First-principles data

H2Mg2SiO5 (Imm2) by MACE-MPA-0+D3(BJ) (machine-learned potential) -> volume per atom 12 Å3/atom
tetragonal PbTiO3, -1.6% axial strain in the [110] direction by PET-OMat-S (machine-learned potential) (remark: doubtful: it relaxed to a cell whose proportions differ from the given one's by over 8%) -> strain-induced change in total energy 1.943 meV/atom, applied uniaxial stress (σ > 0 for tension) -2.732 GPa
SnZnS2, freestanding sheet by DFT-r2SCAN (remark: doubtful) -> valence band maximum below the vacuum level 6.7 eV
Ga2PSb (R3m), -1% (0001) biaxial strain by revTPSS -> D(E) averaged from about 0.2 eV below to about 0.2 eV above EF 0.029 states/eV per atom, strain-induced change in total energy 2.062 meV/atom, ⟨σ∥⟩ (tension positive) -1.362 GPa
HfSnO4 (P2/c), -3.6% (010) biaxial strain by DFT-PBE -> strain-induced change in total energy 21.06 meV/atom, ⟨σ∥⟩ (tension positive) -6.522 GPa
HfNbSi2 (Pmmm) by PW91 -> D(E) averaged from about 0.2 eV below to about 0.2 eV above EF 0.544 states/eV per atom, average electron speed at the Fermi level 5.303 10⁵ m/s
MoTe2, freestanding sheet, uniaxial ε = +1.2% along the shortest lattice translation by PBE0@PBE -> theoretical band-gap energy 2.4 eV
AgHg2N (P4/mmm) by SevenNet-0 (machine-learned potential) -> elastic stiffness coefficient c11 1.19 GPa, elastic stiffness coefficient c12 79.02 GPa, elastic stiffness coefficient c13 18.17 GPa, elastic stiffness coefficient c33 72.27 GPa, elastic stiffness coefficient c44 -5.68 GPa
rock-salt KF by DFT-PBE (remark: without LO-TO splitting) -> top zone-centre optical mode 167 cm⁻¹ [experimental value: highest zone-centre phonon = 185.8 cm⁻¹]
Li2TiWO6 (R3) by DFT-PBE (remark: without LO-TO splitting) -> top zone-centre optical mode 883 cm⁻¹
Ge2BiSbTe5 (R3m) by optB88-vdW -> lowest ω_opt(Γ) (< 0 if imaginary) 23.26 cm⁻¹
CuAlSiSe4 (I-4), -3% (001) biaxial strain by DFT (LDA) -> volume per atom 21 Å3/atom
TaW3C2 (P63/mmc) by CHGNet 0.3.0 (machine-learned potential) -> volume per atom 13 Å3/atom
MnP-type ZrTe (Pnma) by DFT-PBEsol -> volume per atom 24 Å3/atom [experimental value: volume = 24.20 Å³/atom (293 K, diffraction)]
VFe2Al (Fm-3m), -4.5% axial strain in the [001] direction by DFT (LDA) -> lowest ω_opt(Γ) (< 0 if imaginary) 249.1 cm⁻¹
AuAg2Sb (P-6m2) by DFT-r2SCAN -> D(E) averaged from about 0.2 eV below to about 0.2 eV above EF 0.331 states/eV per atom
Al2PAs (Pm), lattice fixed to that of Ga2PAs by GFN1-xTB (tight binding) -> lowest ω_opt(Γ) (< 0 if imaginary) 59.43 cm⁻¹
In2ClI (Amm2) by rev-vdW-DF2 -> volume per atom 34 Å3/atom
LaBiSc2O6 (P4/mmm) by DFT-r2SCAN -> enthalpy of formation -3.0 eV/atom
Mg2CdZnTe4 (Cm) by DFT-PBE -> volume per atom 34 Å3/atom
defect chalcopyrite ZnIn2Se4 by PET-OMAD-S (machine-learned potential) (remark: without LO-TO splitting) -> top zone-centre optical mode 213 cm⁻¹
HgGeO3 (C2/m) by r2SCAN+rVV10 -> theoretical minimum direct energy gap 0.225 eV
K3Na2Br5 (I4/mmm) by DFT-r2SCAN -> enthalpy of formation -2.0 eV/atom
Sn2Si3 (Imm2), -1% (100) biaxial strain by DFT-PBEsol -> maximum first-shell bond length around silicon 2.582 Å, lattice strain Δd/d0 of the (100) planes 0.609 %